V6IrSi in F4132, (321) surface; r2SCAN meta-GGA; E_surf 3.11 J/m^2
CaAl₃ in R-3m; r2SCAN meta-GGA; principal plasma energy ratio ħω_p,mid/ħω_p,max 1; solar absorption efficiency of a flat surface 29 %; luminous transmittance in daylight (10 nm film) 18 %; localised surface plasmon Q factor (−ε1/ε2) for 350 nm light 1.05; 350 nm reflectivity 71 %; reflectance difference between polarizations at 350 nm 8 points
ScZrCN in R3m; phonons alone in r2SCAN, at 300 K; electron MFP at 300 K from r²SCAN 13.3 nm
Nb₁₂Sn₃Sb in Fm-3; r2SCAN meta-GGA; net spin moment 0.04 Bohr magnetons per atom
YIrSe₃ in Pnma; HSE06+D3; heat of formation -1.34 eV per atom
Zr₈C₃N₄ in C2/m; r2SCAN, with independent particles; extinction coefficient k of the film at 365 nm 1.61; film refractive index at 365 nm 2.26
Sc5SiTe5 in C2/m, (010) surface; r2SCAN+rVV10; workfunction 4.08 eV
Cu₂BeGeS₄ in I-42m; HSE06 hybrid DFT; net spin moment 0.00 Bohr magnetons per atom
Te₂Se in R3m; HSE06+D3; V/N 28.5 Å^3/atom
dicobalt boride in I4/mcm; r2SCAN meta-GGA; V/N 8.6 Å^3/atom; vs measured: volume 8.85 Å³/atom (diffraction)
Lu₅TiPt₆ in Amm2; r2SCAN meta-GGA; G 37 GPa; elastic modulus 100 GPa
LiTa₃O₈ in C2/c; HSE06 hybrid DFT; calculated band-gap energy 4.98 eV